DFT results

1. triclinic C$_{38}$H$_{32}$Cl$_{4}$Si$_{2}$ (space group #2): r²SCAN with spin–orbit coupling r2SCAN band gap with spin-orbit coupling 3.39 eV
2. orthorhombic Ba$_{2}$YInS$_{5}$ (space group #36): r²SCAN with spin–orbit coupling r2SCAN band gap with spin-orbit coupling 2.14 eV
3. tetragonal Sr$_{2}$SbCl (space group #141): r²SCAN with spin–orbit coupling r2SCAN band gap with spin-orbit coupling 1.05 eV
4. cubic K$_{3}$SeF (space group #221): r²SCAN with spin–orbit coupling r2SCAN band gap with spin-orbit coupling 2.95 eV
5. orthorhombic Sr$_{2}$ScInS$_{5}$ (space group #36): r²SCAN with spin–orbit coupling r2SCAN band gap with spin-orbit coupling 2.18 eV
6. tetragonal Na$_{2}$SrCeF$_{8}$ (space group #119): r²SCAN with spin–orbit coupling r2SCAN band gap with spin-orbit coupling 2.86 eV
7. monoclinic LiVOF$_{4}$ (space group #14): r²SCAN with spin–orbit coupling r2SCAN band gap with spin-orbit coupling 3.72 eV
8. orthorhombic ZnBeTe$_{2}$ (space group #31): r²SCAN with spin–orbit coupling r2SCAN band gap with spin-orbit coupling 2.01 eV
9. CuAlGeSe4 (space group I-4): r²SCAN with spin–orbit coupling r2SCAN band gap with spin-orbit coupling 1.28 eV; vs expt.: CuAlGeSe4 (tetragonal): band gap = 2.25 eV
10. trigonal KPbInCl$_{6}$ (space group #163): r²SCAN with spin–orbit coupling r2SCAN band gap with spin-orbit coupling 4.04 eV
11. monoclinic PtGeS$_{4}$ (space group #12): r²SCAN with spin–orbit coupling r2SCAN band gap with spin-orbit coupling 1.39 eV
12. cubic NaLuRuH$_{6}$ (space group #216): r²SCAN with spin–orbit coupling r2SCAN band gap with spin-orbit coupling 2.96 eV
13. tetragonal KNaLaTaO$_{5}$ (space group #129): r²SCAN with spin–orbit coupling r2SCAN band gap with spin-orbit coupling 4.12 eV
14. monoclinic Ba$_{2}$Sb$_{2}$Se$_{5}$ (space group #4): r²SCAN with spin–orbit coupling r2SCAN band gap with spin-orbit coupling 1.21 eV
15. SrPo (space group Fm-3m): r²SCAN with spin–orbit coupling r2SCAN band gap with spin-orbit coupling 1.20 eV
16. half-Heusler LiAlSi: r²SCAN with spin–orbit coupling r2SCAN band gap with spin-orbit coupling 0.30 eV
17. orthorhombic Tl$_{2}$PtS$_{2}$ (space group #55): r²SCAN with spin–orbit coupling r2SCAN band gap with spin-orbit coupling 0.00 eV
18. tetragonal Ca$_{2}$Sb (space group #139): r²SCAN with spin–orbit coupling r2SCAN band gap with spin-orbit coupling 0.08 eV
19. orthorhombic TlAlCl$_{4}$ (space group #62): r²SCAN with spin–orbit coupling r2SCAN band gap with spin-orbit coupling 4.76 eV
20. CaCd4O5 (space group I4/m): r²SCAN with spin–orbit coupling r2SCAN band gap with spin-orbit coupling 0.84 eV
21. tetragonal Ag$_{5}$(BF$_{4}$)F$_{4}$ (space group #82): r²SCAN with spin–orbit coupling r2SCAN band gap with spin-orbit coupling 1.03 eV
22. orthorhombic PbIn$_{2}$O$_{5}$ (space group #63): r²SCAN with spin–orbit coupling r2SCAN band gap with spin-orbit coupling 0.82 eV
23. orthorhombic Bi$_{2}$Te$_{3}$ (space group #42): r²SCAN with spin–orbit coupling r2SCAN band gap with spin-orbit coupling 0.14 eV; vs expt.: Bi2Te3 (rhombohedral tetradymite, R-3m): band gap = 0.17 eV
24. ZrSnSi2O7 (space group C2): r²SCAN with spin–orbit coupling r2SCAN band gap with spin-orbit coupling 3.46 eV